Calculated properties

| Crystal | Space group | Method | V/N [Å3/atom] | experimental value |
|---|---|---|---|---|
| ordered Ti₀.₅Zr₀.₅N | No. 187 | DFT (PBEsol) | 10.5 | - |
| tetradymite-type Sb2SeTe2 | R-3m | HSE06+D3 | 30.3 | volume 30.32 Å³/atom (302 K, diffraction) |